Q: What does GLLB-SC give for cubic Li3Bi (Fm-3m)?
A: The calculated smallest direct gap is 1.822 eV.

Task: estimate the PET-OMAD-S+D3(BJ) (machine-learned potential) result for tetragonal SnGeO4 (I-4m2) ((100)-plane biaxial strain: -4.5%).
Answer: energy relative to the unstrained cell 55.36 meV/atom and mean in-plane stress, positive in tension -17.68 GPa

Q: What does SCAN give for Cu (at a pressure of 3 GPa)?
A: The volume is 11 Å³/atom.
Measurements on Cu (Fm-3m) at ambient pressure find a volume of 11.81 Å³/atom (diffraction).

Task: estimate the DFT (PBEsol) result for alpha-Hf.
Answer: density 13.77 g/cm³, mean distance to the nearest neighbour 3.089 Å, lattice constant a 3.157 Å, lattice constant c 4.989 Å and mean distance from the Hf site to its 12 nearest neighbours 3.123 Å
Experiment gives it a density of 13.31 g/cm³ (α, hexagonal, 293 K) and a = 3.195, c = 5.051 Å.

Q: What does DFT (PBEsol) give for trigonal RbNa5 (P-3m1)?
A: The calculated band gap is 0.0 eV.

Task: estimate the DFT (PBEsol) result for tetragonal Sc2GaN3 (I4/mmm).
Answer: elastic constant C13 137.2 GPa, elastic constant C33 366.4 GPa, elastic constant C44 155.3 GPa, Poisson's ratio (Hill average) 0.220, longitudinal speed of sound in a polycrystal 8.792 km/s and transverse speed of sound in a polycrystal 5.267 km/s

Task: estimate the PBE+D3(BJ) result for zinc blende CdSe (F-43m) ((001)-plane biaxial strain: +0.8%).
Answer: volume 29 Å³/atom
Experiment gives unstrained CdSe (P63mc) a volume of 28.05 Å³/atom (diffraction).

Q: What does MACE-MPA-0 (machine-learned potential) give for kotulskite (PdTe) (P63/mmc) (-1.5% biaxial strain in the (0001) plane)?
A: The volume is 22 Å³/atom.
When unstrained PdTe (P63/mmc) is measured, the volume is 21.17 Å³/atom (diffraction).

Task: estimate the GW (G₀W₀@PBE) result for 2H-SiC (P63mc) (-0.5% biaxial strain in the (10-10) plane).
Answer: calculated smallest direct gap 4.974 eV
Measurements on unstrained SiC (cubic, F-43m) find a smallest direct gap of 6.0 eV (300 K).

Q: What does DFT (PBE) give for AlB2-type HfB2 (-0.8% [0001] uniaxial strain)?
A: The volume is 10 Å³/atom.
When unstrained HfB2 (P6/mmm) is measured, the volume is 9.90 Å³/atom (diffraction).

Q: What does r2SCAN meta-GGA give for cubic CdF2 (at a pressure of 9 GPa)?
A: The volume is 12 Å³/atom.
In experiments on CdF2 (Fm-3m) at ambient pressure, the volume is 13.03 Å³/atom (diffraction).

Task: estimate the r2SCAN meta-GGA result for D022-TiGa3 (I4/mmm) ((001)-plane biaxial strain: -0.5%).
Answer: volume 15 Å³/atom
As measured, unstrained TiGa3 (I4/mmm) has a volume of 15.67 Å³/atom (diffraction).

Q: What does DFT (PBEsol) give for T2-MgAl2C2 (P-3m1) (+0.8% biaxial strain in the (11-20) plane) (remark: doubtful)?
A: The hole mass (harmonic mean over directions) is 0.623 m_e.

Q: What does DFT (PBE) give for body-centered cubic Ta?
A: The elastic constant C11 is 271.8 GPa, the elastic constant C12 is 167.9 GPa, the elastic constant C44 is 79.58 GPa, the Poisson's ratio (Hill average) is 0.351, the longitudinal speed of sound in a polycrystal is 4.213 km/s and the transverse speed of sound in a polycrystal is 2.019 km/s.
Experiment gives Ta (Im-3m) a C11 of 267 GPa (bcc), a C12 of 161 GPa (bcc, single crystal, 298 K), a C44 of 81.82 GPa (single crystal, 300 K), a Poisson's ratio of 0.342 (bcc), a longitudinal speed of sound of 4.16 km/s and a transverse speed of sound of 2036 m/s (293 K).

Task: estimate the DFT (PBEsol) result for cubic Nb3Ag (Pm-3m).
Answer: volume 17 Å³/atom

Task: estimate the r2SCAN meta-GGA result for WHfN2 (P-6m2).
Answer: calculated band gap 0.0 eV

Task: estimate the PET-OMAD-S (machine-learned potential) result for Li2O (Fm-3m).
Answer: shear modulus (Hill average) 69.39 GPa, Young's modulus (Hill average) 160.8 GPa, elastic constant C11 203.7 GPa, elastic constant C12 15.98 GPa, elastic constant C44 56.59 GPa and Poisson's ratio (Hill average) 0.159
Experiment gives Li2O (Fm-3m) a Young's modulus of 140 GPa (ceramic), a C11 of 202 GPa (300 K, inelastic neutron scattering), a C12 of 21.5 GPa (300 K, inelastic neutron scattering) and a C44 of 67 GPa.

Task: estimate the MACE-MPA-0 (machine-learned potential) result for zinc blende TaN (F-43m).
Answer: volume 13 Å³/atom
When TaN (P6/mmm) is measured, the volume is 11.28 Å³/atom (diffraction).

Q: What does DFT (PBE) give for hexagonal W2GeSi (P-6m2)?
A: The volume is 16 Å³/atom.

Task: estimate the WC result for cubic Li2AgAl (F-43m).
Answer: volume 15 Å³/atom
Measurements on it find a volume of 16.00 Å³/atom (diffraction).

Task: estimate the PET-OMAD-S (machine-learned potential) result for tetragonal PtAl4 (I4/mmm).
Answer: volume 15 Å³/atom

Task: estimate the DFT (PBEsol) result for tetragonal TiWC (I-4m2).
Answer: volume 13 Å³/atom

Task: estimate the DFT (PBEsol) result for MgZn2O3 (P3m1) (+0.5% uniaxial strain along [0001]).
Answer: shear modulus (Hill average) 41.19 GPa, Young's modulus (Hill average) 112.2 GPa, elastic constant C11 212.6 GPa, elastic constant C12 108.0 GPa and elastic constant C13 89.27 GPa

Q: What does DFT (PBEsol) give for double perovskite Cs2AgInBr6 (Fm-3m) (remark: without LO-TO splitting)?
A: The top optical phonon is 171 cm-1.